Computed values

vdW-DF-cx run on Ge3Zr5 (P63/mcm, hexagonal) finished: net spin moment = 0.00 μB/atom
HSE06 run on CsCl-type IrLu finished: net spin moment = 0.00 μB/atom
optB88-vdW run on Cu2InMn (Fm-3m, cubic) finished: net spin moment = 0.92 μB/atom; vs expt.: saturation moment per atom 1 μB (moment per Mn)
AM05 run on CsMnBr3 (P63/mmc) (remark: in its own antiferromagnetic order) finished: net spin moment = 0.00 μB/atom
AM05 run on monoclinic WO2 (P21/c) finished: net spin moment = 0.00 μB/atom
HSEsol run on hexagonal pentatitanium trisilicide finished: net spin moment = 0.00 μB/atom
r²SCANh run on Fe3Y (R-3m, rhombohedral) finished: net spin moment = 1.66 μB/atom; vs expt.: saturation moment per atom 1.31 μB
BLYP run on L21 Ru2SiV (remark: in its own antiferromagnetic order) finished: net spin moment = 0.00 μB/atom
r²SCAN+U run on rutile chromium(IV) oxide finished: net spin moment = 0.67 μB/atom; vs expt.: saturation moment per atom 0.667 μB (rutile)
optB86b-vdW run on hexagonal Laves phase GdRu2 finished: net spin moment = 2.28 μB/atom; vs expt.: saturation moment per atom 2.1 μB (MgZn2 type, 0 K)
B3LYP run on half-Heusler TiCoSb (F-43m) finished: net spin moment = 0.00 μB/atom
BLYP run on spinel mercury chromium selenide finished: net spin moment = 0.86 μB/atom; vs expt.: saturation moment per atom 0.8 μB (spinel)